DFT results

According to BEEF-vdW, La4AgS7 (space group C2/m) has a calculated electronic band gap of 0.00 eV.
At the TASK level, Ag2CdZn3Ga2S8 (space group P1) (at 8 GPa) shows a calculated minimum direct band gap of 3.272 eV.
According to SevenNet-l3i5 (machine-learned potential), Ni3Pt9Al4 (space group Amm2) has a formation energy from the elements of -0.69 eV atom⁻¹.
According to DFT-r2SCAN, Cr7Se8 (space group C2/m) has a density of electronic states g(E) within roughly 0.4 eV on either side of the Fermi level of 0.408 states/eV per atom, a spin polarization around the Fermi energy of 52.73 % and a maximum local spin moment of 3.622 μB.
According to vdW-DF-cx, K2O (space group R-3m) has a calculated minimum direct band gap of 1.840 eV.
According to EV93, Cs2SnBrCl3I2 (space group Cm) has an average electron effective mass of 0.54 m₀.
At the DFT-PBEsol level, MgCuNiIn (space group F-43m) shows a density of electronic states g(E) within roughly 0.2 eV on either side of the Fermi level of 0.372 states/eV per atom, a mean magnitude of the group velocity on the Fermi surface of 8.751 10⁵ m/s, a Hill shear modulus of 44.27 GPa, a Hill-averaged Young's modulus of 116.9 GPa, an elastic stiffness c11 of 132.3 GPa and an elastic stiffness c12 of 96.29 GPa.
According to DFT-HSE06, Au6NiBi (space group P4/mmm) (remark: without LO-TO splitting) has a highest optical phonon frequency at Γ of 154 cm⁻¹.
At the AM05 level, TiNiSi3 (space group Cmmm) shows a calculated electronic band gap of 0.00 eV.
According to DFT-PBEsol, InGa3Al2As2Sb4 (space group P1) (ordered, space group P1, 50% unlike pairs) has a mean atomic volume of 27.6 Å³/atom.
According to DFT-r2SCAN, TiMn2Ga5 (space group I4/mmm) has a mean atomic volume of 14.6 Å³/atom.
At the DFT-r2SCAN level, Ru6In5Sn (space group Cmmm) shows a density of electronic states g(E) within roughly 0.4 eV on either side of the Fermi level of 0.929 states/eV per atom.
According to DFT-r2SCAN, WMoRuNi (space group Pmm2) has a density of electronic states g(E) within roughly 0.2 eV on either side of the Fermi level of 0.923 states/eV per atom and a mean magnitude of the group velocity on the Fermi surface of 3.542 10⁵ m/s.
At the DFT-r2SCAN level, LaZnP (space group P63/mmc) (remark: doubtful) shows a density of electronic states g(E) within roughly 0.2 eV on either side of the Fermi level of 0.251 states/eV per atom.
According to r²SCAN+D3(BJ), FeN3O3Br (space group P63mc) has a formation energy from the elements of -0.27 eV atom⁻¹.
According to DFT-HSE06, Zn4HgS2Te3 (space group Cm) has a formation energy from the elements of -0.60 eV atom⁻¹.
According to PET-OMat-S (machine-learned potential), YCo2Si2 (space group I4/mmm) has a mean atomic volume of 14.6 Å³/atom.
At the DFT-r2SCAN level, ordered RhIn0.25Al0.75 (space group P4/mmm) ((001) in-plane biaxial strain of -1%) shows a mean atomic volume of 14.1 Å³/atom.
According to DFT (LDA), hexagonal WC (space group P-6m2) has an elastic stiffness c33 of 1032 GPa, an elastic stiffness c44 of 336.6 GPa, a ν (Hill average) of 0.211, a vL (polycrystal) of 7.240 km s⁻¹, a S-wave velocity of the polycrystalline material of 4.382 km s⁻¹ and a θD from elastic constants of 665.9 K. In the lab, WC (P-6m2) shows a C33 of 972 GPa (single crystal), a C44 of 328 GPa (single crystal, ultrasonic pulse-echo), a Poisson's ratio of 0.22 (hexagonal), a longitudinal speed of sound of 6.89 km/s (ultrasonic), a transverse speed of sound of 4.18 km/s (ultrasonic) and a Debye temperature of 617 K (from elastic constants, per gram-atom of alloy).
According to r²SCAN+rVV10, cubic perovskite PbTiO3 has a mean atomic volume of 12.1 Å³/atom. As measured, PbTiO3 (P4mm) has a volume of 12.68 Å³/atom (298 K, diffraction).
At the DFT-r2SCAN level, Hf4InC2Sb (space group P-6m2) (at 2.5 GPa) shows a mean atomic volume of 17.1 Å³/atom.
According to DFT-PBEsol, Fe4IrCd5 (space group P4/mmm) has a mean atomic volume of 15.5 Å³/atom.
At the DFT (LDA) level, TaMoCo5Ni (space group P4/mmm) (remark: doubtful) shows a formation energy from the elements of -0.23 eV atom⁻¹.
At the DFT-PBEsol level, A15 Nb3Pt (space group Pm-3n) (-3% biaxial strain in the (110) plane, other dimensions held) shows a density of electronic states g(E) within roughly 0.2 eV on either side of the Fermi level of 1.127 states/eV per atom, a strain energy per atom of 51.06 meV/atom and an average in-plane normal stress (+ tensile, − compressive) of -17.57 GPa.